Calculated properties

When 2H-silicon carbide (uniaxial strain ε = -0.5% along [0001]) is calculated with DFT (PBEsol) (remark: without LO-TO splitting), the top zone-centre optical mode is 833 cm⁻¹. Experiment gives unstrained SiC (3-layer polytype, F-43m) a highest zone-centre phonon of 795 cm⁻¹ (Raman).
We ran GFN1-xTB (tight binding) on CSi5N8 (I-4) (-0.5% uniaxial strain along [001]) and found that its orientationally averaged effective hole mass (harmonic average) is 2.354 m_e, its ΔE vs. the undeformed cell is 0.163 meV/atom and its longitudinal stress in uniaxial tension (+) or compression (−) is -1.150 GPa.
We ran DFT (PBE) on MnCuSb (I-4m2, no. 119) (+1% (100) biaxial strain) and found that its calculated energy band gap is 0.00 eV. In the lab, unstrained MnCuSb (F-43m) shows a band gap of 0 eV (a metal, no gap).
When BaCaTi2O6 (Amm2) is calculated with SevenNet-l3i5 (machine-learned potential), the average volume per atom is 12.7 A^3/atom.